Pt2CuAu [I4/mmm, tetragonal] / PBEsol / average volume per atom 15 Å³ per atom
Heusler NbCo2Al, +1.6% biaxial strain parallel to (001) / MACE-MPA-0 (machine-learned potential) / average volume per atom 13 Å³ per atom
ordered NbAs0.25P0.75 [C2, monoclinic], -0.75% biaxial strain parallel to (001) / PET-OMat-S (machine-learned potential) / average volume per atom 16 Å³ per atom
MgZrPtAg [F-43m, cubic] / r2SCAN / average volume per atom 18 Å³ per atom
ordered In0.2Ga0.8As0.4Sb0.6 [R3m, rhombohedral], uniaxial strain ε = -0.75% along [0001] / PBEsol / average volume per atom 27 Å³ per atom
CuInAl3GaO8 [R3m, rhombohedral] / SevenNet-0 (machine-learned potential) / average volume per atom 10 Å³ per atom
brookite titanium(IV) oxide [Pbca, orthorhombic] / Buckingham (force field) / average volume per atom 11 Å³ per atom; vs experimental value: volume = 10.72 Å³/atom (diffraction)
KIrS2 [R3m, rhombohedral], uniaxial strain ε = +3% along [0001] / LDA / average volume per atom 19 Å³ per atom